DFT results

| compound | space group | case | theory | remark | result | measured |
|---|---|---|---|---|---|---|
| IrSn4 | P4/nbm | - | PET-MAD-S 1.6 (machine-learned potential) | - | volume per atom 23.0 Å³ per atom | IrSn4 (I41/acd): volume = 22.66 Å³/atom (diffraction) |
| RbTlS | P3m1 | Te substituting for S, 1 in 9 | PBEsol | - | calculated widest DOS gap near the Fermi level E_F 1.517 eV; calculated occupied-unoccupied gap 1.517 eV | - |
| GaAu2LaSi | P4/nmm, No. 129 | - | r²SCAN | - | near-Fermi-level density of states (DOS, window half-width ≈ 0.4 eV) 0.349 states/eV per atom | - |
| CoTiBa4O8 | Cmmm, No. 65 | - | PET-OMat-S (machine-learned potential) | - | volume per atom 15.4 Å³ per atom | - |
| Cu2VZrGe4 | P4mm, No. 99 | In substituting for Ge (In_{Ge}) (next to 4 Cu and 4 V), substituted fraction x = 1/16 | LDA | - | near-Fermi-level density of states (DOS, window half-width ≈ 0.4 eV) 0.379 states/eV per atom | - |
| Bi2PdY | P4/nmm, No. 129 | - | vdW-DF3-opt2 | doubtful: it includes the strain energy of another functional's geometry | enthalpy of formation -0.66 eV/atom | - |
| KZrF5 | Immm | - | SevenNet-l3i5+D3(BJ) (machine-learned potential) | - | G_VRH 12.96 GPa; Young's modulus (Voigt–Reuss–Hill average) 34.30 GPa; isotropic Poisson ratio (VRH) 0.323; polycrystalline P-wave velocity 4.368 km s⁻¹; polycrystalline transverse sound velocity 2.233 km s⁻¹; Debye temperature from elastic constants 271.9 K | - |
| (110) AuYCaGe surface | F-43m, No. 216 | 5.0-Å-thick slab | LDA | - | calculated bandgap energy 0.51 eV | - |